HSE06@PBE gives a (0 1 0)-oriented SnGeO$_{4}$ surface [P2$_{1}$/c, monoclinic] (9.4-Å-thick slab) an E$_{vac}$ − E$_{CBM}$ of 6.33 eV.

HSE06 gives a 2D sheet of ZrSnS$_{4}$ an E$_{vac}$ − E$_{CBM}$ of 6.05 eV.

LDA predicts that a 2D sheet of Sn$_{2}$Ge$_{2}$Te$_{5}$Se$_{3}$ (remark: doubtful) has a vacuum work function of 5.40 eV.

PBEsol predicts that the (001) surface of TiO2 [Pnma] (13.5 Å film) has an ionization potential (IP) of 6.65 eV. When TiO2 (P42/mnm) is measured, the ionisation energy is 7.57 eV (single crystal, (001) face, UPS work function plus XPS valence-band edge).

LDA gives the (11-20) surface of β-Nb2N [P-31m] (7.8 Å film) a surface formation energy of 3.41 J/m².

PBE gives the (001) surface of fcc Ir [Fm-3m] (15.3 Å film) (remark: doubtful: it includes the strain energy of another functional's geometry) a surface formation energy of 2.79 J/m².

PBE predicts that the F$_{\mathrm{i}}^{0}$ defect in S [P3$_{1}$21, trigonal] (relative to the pure elements, supercell of 24 atoms) (remark: doubtful: it includes the strain energy of another functional's geometry) has a defect formation energy of -0.67 eV.

r²SCAN gives a (0 1 0)-oriented In$_{2}$AlPAs$_{2}$ surface [Imm2, orthorhombic] (12.5-Å-thick slab) a surface formation energy of 0.61 J/m².

PBEsol predicts that Sn$_{5}$GeC$_{6}$ [P31m, trigonal] has a calculated density of 6.734 g/cm³, an average nearest-neighbor distance ⟨d$_{NN}$⟩ of 2.091 Å, an a-axis length of 6.058 Å, a c-axis length of 5.727 Å, a mean Sn–neighbor distance (4 nearest neighbors) of 2.176 Å and a mean Ge–neighbor distance (4 nearest neighbors) of 1.998 Å.

PBEsol gives the (110) surface of zinc-blende AlAs [F-43m] (10.1 Å film) an ionization potential (IP) of 5.35 eV. Experiment gives AlAs (F-43m) an ionisation energy of 6 eV.

PBE+D3(BJ) predicts that TaNbN$_{2}$Br$_{2}$ [P3m1, trigonal] has a cell volume per atom of 17.2 Å3/atom.

PBE gives a (11-20)-oriented InAlO$_{3}$ surface [R3c, rhombohedral] (10.4-Å-thick slab) an ionization potential (IP) of 6.60 eV.

HSE06@PBE predicts that a (001) surface slab of HfO$_{2}$ (roughly 10 angstroms thick) has an ionization potential (IP) of 8.46 eV.

PBEsol predicts that the V$_{\mathrm{Sr}}^{0}$ defect in SrZrAs$_{2}$ [R-3m, rhombohedral] (relative to the pure elements, supercell of 28 atoms) has a defect formation energy of 4.03 eV.

PBE gives a (11-20)-oriented VN surface [P6$_{3}$mc, hexagonal] (8.9-Å-thick slab) a calculated E$_{gap}$ of 0.00 eV. Measurements on bulk VN (NaCl type, Fm-3m) find a band gap of 0 eV (a metal, no gap).

PBE+D3 predicts that a neutral Se vacancy (site 1 of 8) in InGa7Se8 [P3m1] (48-atom cell, from the pure elements) (remark: doubtful: it includes the strain energy of another functional's geometry) has a defect formation energy of 2.88 eV.

LDA predicts that a (11-20)-oriented Hg$_{2}$SSe surface [P3m1, trigonal] (4.3-Å-thick slab) has a calculated E$_{gap}$ of 1.39 eV.

PBE gives AlGa$_{3}$P$_{4}$ [P-43m, cubic] a cell volume per atom of 20.9 Å3/atom.

PW91 gives a (10-10)-oriented AuFeTe$_{2}$ surface [P-3m1, trigonal] (7.2-Å-thick slab) (remark: doubtful: it includes the strain energy of another functional's geometry) a surface formation energy of 0.46 J/m².

PBEsol predicts that a (0 0 1)-oriented MgHf$_{2}$O$_{5}$ surface [Cmcm, orthorhombic] (10.4-Å-thick slab) has an E$_{vac}$ − E$_{CBM}$ of 1.79 eV.

HSE06 predicts that Ga$_{4}$Se$_{3}$S [Pm, monoclinic] has a calculated largest E$_{g}$ near the Fermi energy of 2.028 eV and a calculated gap between the highest occupied and lowest unoccupied levels of 2.028 eV.

r2SCAN+rVV10 predicts that a 2D sheet of 2H-MoTe$_{2}$ [P6$_{3}$/mmc, hexagonal] (1L) has an orientationally averaged effective hole mass (harmonic average) of 0.628 mₑ.

TPSS predicts that LiNbO3-type MnTiO$_{3}$ has a calculated largest E$_{g}$ near the Fermi energy of 0.937 eV and a calculated gap between the highest occupied and lowest unoccupied levels of 0.937 eV.

PBE predicts that a (10-10)-oriented CoNiSi$_{4}$ surface [R-3m, rhombohedral] (6.5-Å-thick slab) (remark: doubtful: it includes the strain energy of another functional's geometry) has a surface formation energy of 1.72 J/m².

RPBE predicts that the (0001) surface of ScInO3 [R-3] (9.5 Å film) (remark: doubtful: it includes the strain energy of another functional's geometry) has a surface formation energy of 1.12 J/m².

PET-MAD-S 1.6+D3(BJ) (machine-learned potential) predicts that a (11-20)-oriented GaAlAs$_{2}$ surface [P3m1, trigonal] (10.0-Å-thick slab) has a surface formation energy of 0.85 J/m².

PBEsol gives the (010) surface of VO2 [Pnma] (7.6 Å film) a vacuum work function of 4.72 eV. Experimentally, VO2 (P21/c) has a work function of 4.81 eV.

PBE0 predicts that the Hg$_{\mathrm{Se}}^{0}$ defect in Hg$_{3}$Zn$_{2}$CdS$_{3}$Se$_{3}$ [P31m, trigonal] (36-atom supercell) has a calculated largest E$_{g}$ near the Fermi energy of 1.356 eV and a calculated gap between the highest occupied and lowest unoccupied levels of 1.356 eV.

PBEsol gives SiGe [R-3m, rhombohedral] (remark: doubtful: it includes the strain energy of another functional's geometry) a formation energy per atom of 0.02 eV atom⁻¹.

PBE0@PBE predicts that a nanosheet of aluminium trichloride (AlCl3) [C2/m] (1 ML) has an ionization potential (IP) of 9.28 eV.

HSE06 gives icosahedral boron arsenide (B$_{6}$As) a calculated E$_{gap}$ of 3.44 eV. In the lab, it shows a band gap of 3.47 eV.

PET-OMat-S (machine-learned potential) predicts that a 2D sheet of HfSTe [P3m1, trigonal] (1L) (remark: doubtful: it includes the strain energy of another functional's geometry) has a formation energy per atom of -1.19 eV atom⁻¹.